compound, symmetry, system, method, remark, result, experimental value
tetragonal silver indium selenide, -, -, PBE, -, calculated bandgap energy 0.00 eV, band gap = 1.18 eV
ZrTiSi2, Pmn2_1, "(100) slab, 3.7 Å film", PBE, -, DOS within ~0.2 eV of E_F 0.723 states/eV per atom, -
Fe2Si, I4/mmm, "(001) surface, 8.8 Å film", r²SCAN, -, total magnetic moment per atom 1.41 Bohr magnetons per atom, -
GdCuAl3, I4mm, "(100) surface, 6.2 Å film", SevenNet-l3i5 (machine-learned potential), -, surface energy γ 1.19 J/m^2, -
MoSSe, P6_3mc, -, PBE+D3(BJ), -, mean atomic volume 18.4 Å3/atom, -
SrGa2H2, P-3m1, -, PBE, -, a 4.435 Å; c lattice constant 4.733 Å, "a = 4.393, c = 4.699 Å (diffraction)"
La2SnS5, Pbam, "(100) slab, 7.9 Å film", PBE, -, surface energy γ 0.31 J/m^2, -
rock salt silver chloride, Fm-3m, "(110) slab, 9.6 Å film", PBEsol, -, IP 5.46 eV, AgCl (Fm-3m): ionisation energy = 6 eV (photoemission threshold)
CsKAgScCl6, F-43m, "Hg substituting for Ag, 1 in 4", PBE, doubtful, substitution energy 0.98 eV, -
TiCr2Si6, C222, "(001) slab, 12.7 Å film", PBE, doubtful, surface energy γ 1.92 J/m^2, -
AlCl3 (aluminum chloride), C2/m, "2D form, 2 layers", HSE06, -, calculated bandgap energy 6.80 eV, -
NbTi, Cmmm, "(100) slab, 8.1 Å film", PBEsol, -, surface energy γ 2.15 J/m^2, -